According to LDA, monoclinic gallium(III) oxide has a computed VBM–CBM gap of 1.90 eV. Experimentally, it has a band gap of 4.6 eV (β).

At the HSE06@PBE level, K₂NaAlP₂ (Ibam) shows a computed VBM–CBM gap of 2.22 eV.

According to HSE06@PBE, Sr₃P₄(010) (Fdd2) (d_slab = 4.3 Å) has a computed VBM–CBM gap of 2.03 eV.

According to LDA, WMoN₂(112̄0) (P3m1) (d_slab = 4.4 Å) has a computed VBM–CBM gap of 0.00 eV.

According to GGA-PBEsol, the (100) facet of strontium magnesium tungstate (Sr₂MgWO₆) (I4/m) (d_slab = 5.6 Å) has a computed VBM–CBM gap of 2.73 eV. Experimentally, bulk Sr2MgWO6 (I4/m) has an optical gap of 3.6 eV (at room temperature, from the onset of optical absorption).

According to GGA-PBE, CrB-type nickel monoboride(100) (d_slab = 7.2 Å) has a computed VBM–CBM gap of 0.00 eV. Measurements on bulk NiB (Cmcm) find a band gap of 0 eV (metallic, no gap).

According to GGA-PBE, an isolated sheet of InSbTeSe₂ has a computed VBM–CBM gap of 0.61 eV.

At the HSE06@PBE level, zinc blende beryllium sulfide shows a computed VBM–CBM gap of 4.10 eV. Experiment gives it a band gap of 5.5 eV.

According to HSE, silver pertechnetate (AgTcO₄) (I4₁/a) has a computed VBM–CBM gap of 2.16 eV.

According to PBE+D3(BJ), an isolated sheet of TaMoS₂Se₂ (Cm) (number of layers: 2) has a computed VBM–CBM gap of 0.00 eV.

At the HSE06@PBE level, an isolated sheet of aluminum nitride (AlN) (P6̄m2) (number of layers: 4) shows a computed VBM–CBM gap of 3.45 eV. Experimentally, bulk AlN (P63mc) has a band gap of 6.02 eV.

At the GGA-PBEsol level, titanium carbide (TiC) (P6₃/mmc) shows a computed VBM–CBM gap of 0.00 eV.

At the GGA-PBEsol level, the (100) surface of θ-Al2O3 (C2/m) (5.8 Å film) shows a computed VBM–CBM gap of 4.16 eV. Experiment gives bulk Al2O3 (θ, C2/m) a band gap of 7.4 eV.

According to GGA-PBEsol, the (100) facet of mercury telluride (HgTe) (I4̄m2) (d_slab = 8.8 Å) has a computed VBM–CBM gap of 0.00 eV. Experiment gives bulk HgTe (F-43m) a band gap of 0.0 eV (300 K).

At the GGA-PBE level, KRbAu₂(110) (Fm3̄m) (d_slab = 5.8 Å) shows a computed VBM–CBM gap of 1.05 eV.

At the LDA level, CeRhAs(010) (Pnma) (d_slab = 8.6 Å) (remark: doubtful: the gap is so narrow that the bands may be crossed or inverted) shows a computed VBM–CBM gap of 0.10 eV.